formula, space group, functional, volume [Å³ per atom], experimental value
monoclinic AuSi, C2/m, DFT (r2SCAN), 18.8, -
tetragonal TaPt₃Zn₂, P4/mmm, DFT (r2SCAN), 14.8, -
tetragonal Sr₂Pt₃GaGe₄, P4̄m2, DFT (r2SCAN), 19.9, -
triclinic Sc₁₀B₂Br₁₅, P1̄, DFT (r2SCAN), 24.7, -
monoclinic Y₃Pt₄Ga₂, C2/m, DFT (r2SCAN), 19.9, -
tetragonal Co₄In, I4/m, DFT (r2SCAN), 12.7, -
hexagonal BaTiS3, P63/mmc, DFT (r2SCAN), 23.3, volume 22.92 Å³/atom (diffraction)
monoclinic PdAsO₄, C2/c, DFT (r2SCAN), 14.9, -
tetragonal Pd₄Ag₃Sn, I4/mmm, DFT (r2SCAN), 16.4, -
tetragonal CeGa₂Al₂, I4/mmm, DFT (r2SCAN), 19.8, -
monoclinic Ni₂InSe₂S, Cc, DFT (r2SCAN), 21.2, -
Ba6BiS2I3, C2/m, r2SCAN+rVV10, 39.4, -
monoclinic K₂PmSmSe₄, P2/m, r2SCAN+rVV10, 29.8, -
rhombohedral CuFe₅(PO₄)₆, R3, r2SCAN+U, 11.8, -
hexagonal Y₃NiIn₃Ga₂, P6̄2m, DFT (r2SCAN), 21.5, -
C15H23NO5, P1, r2SCAN+rVV10, 8.2, "volume 8.69 Å³/atom (120 K, diffraction)"